Sn5Ge6Si3 (R3m, No. 160), (0001) plane strained biaxially by -1% by GGA-PBEsol -> cell length a 4.159 Å, c-axis lattice parameter 72.29 Å, mass density 5.122 g/cm^3, average nearest-neighbor distance 2.503 Å, smallest first-neighbour distance of tin 2.563 Å, maximum distance from Sn to its first-shell neighbors 2.822 Å
ordered In0.4Al0.6P (Imm2, No. 44), (100) plane strained biaxially by -1% by PET-OMAD-S+D3(BJ) (machine-learned potential) -> mean atomic volume 21.4 A^3/atom
NbWO5 (Amm2, No. 38) by CHGNet 0.3.0 (machine-learned potential) -> lowest Γ-point phonon frequency excluding acoustic modes (imaginary reported as negative) -72.70 cm⁻¹
6H-silicon carbide (P63mc, No. 186), (11-20) plane strained biaxially by +2.4% by Tersoff (force field) -> total energy per atom referenced to zero strain 19.26 meV atom⁻¹, half-trace of the in-plane stress tensor (compression negative) 11.96 GPa
Cs2NaGaCl6 (P4/mmm, No. 123) by PET-OMat-S (machine-learned potential) -> lowest Γ-point phonon frequency excluding acoustic modes (imaginary reported as negative) -192.8 cm⁻¹
Te2MoO9 (Cmmm, No. 65) by PET-OMAD-S (machine-learned potential) -> bulk modulus 130 GPa
MgSiBi2 (P3m1, No. 156) by GGA-PBEsol -> E_form 0.26 eV/atom
ZrVPt2Si2 (Pmn21, No. 31), FM spin arrangement by LAK (remark: doubtful: it includes the strain energy of another functional's geometry) -> E_form -0.95 eV/atom
NaCl-type cadmium telluride by SCAN -> electronic DOS in a window of about ±0.2 eV centered on the Fermi energy 0.371 states/eV per atom, average vF 5.620 10⁵ m/s
cubic lead titanate (Pm-3m, No. 221), at 7.5 GPa by GLLB-SC -> theoretical band gap 3.04 eV
SnTe2 (tin ditelluride), two-dimensional crystal by PW91 -> electronic DOS in a window of about ±0.2 eV centered on the Fermi energy 0.503 states/eV per atom
MgCd2ZnTe4 (Cm, No. 8) by GGA-PBEsol -> mean atomic volume 32.4 A^3/atom
GeSe2 (germanium diselenide) (P63/mmc, No. 194) by rev-vdW-DF2 -> mass density 5.804 g/cm^3, average nearest-neighbor distance 2.709 Å, cell length a 3.708 Å, c-axis lattice parameter 11.08 Å, min. NN distance for Ge 2.709 Å [lab value: GeSe2 (layered, α-GeS2 type, P21/c): density 4.39 g/cm³]
Ti3GeO8 (C2, No. 5) by GGA-PBEsol -> ⟨dNN⟩ (Ti site, 4-fold coordination) 1.802 Å
CrSBr (Pmmn), spins alternating (010) planes by rev-vdW-DF2 -> magnetic moment 0.00 Bohr magnetons per atom [lab value: CrSBr (orthorhombic layered van der Waals, Pmmn): saturation moment per atom 0.9167 μB (single crystal, in a saturating field, magnetization)]
Cd4SSe2Te (P3m1, No. 156), (0001) plane strained biaxially by -0.75% by r²SCAN -> cell length a 4.338 Å, c-axis lattice parameter 14.37 Å, mass density 5.441 g/cm^3, average nearest-neighbor distance 2.636 Å, smallest first-neighbour distance of selenium 2.656 Å, maximum distance from Se to its first-shell neighbors 2.663 Å
Hf2TiN3 (Immm, No. 71), (010) plane strained biaxially by +1.5% by GGA-PBEsol -> cell length a 3.172 Å, length of lattice vector b 4.385 Å, c-axis lattice parameter 9.493 Å, mass density 11.24 g/cm^3, average nearest-neighbor distance 2.193 Å, smallest first-neighbour distance of titanium 2.193 Å
YZnGaO4 (R3m), -1.6% biaxial strain in the (10-10) plane by BLYP (remark: doubtful) -> harmonic mean of the directional hole effective masses 1.637 mₑ
CoNiTaSi (P4mm, No. 99) by LAK -> theoretical band gap 0.00 eV
Ge2CO2 (I-4m2, No. 119), (001) plane strained biaxially by -2.4% by PBE+D2 -> mean electronic dielectric constant ε∞ 4.734
ZnGa2S4 (zinc thiogallate), two-dimensional crystal by GGA-PBEsol -> ionisation energy 5.22 eV
Co2VSi (Fm-3m, No. 225) by GGA-PBE -> mean atomic volume 11.4 A^3/atom
BaSrNb2O6 (Fm-3m, No. 225) by WC (remark: doubtful: it includes the strain energy of another functional's geometry) -> E_form -3.05 eV/atom
BaHfH6 (R-3m, No. 166), at 1.5 GPa by optB88-vdW -> electronic DOS in a window of about ±0.2 eV centered on the Fermi energy 0.079 states/eV per atom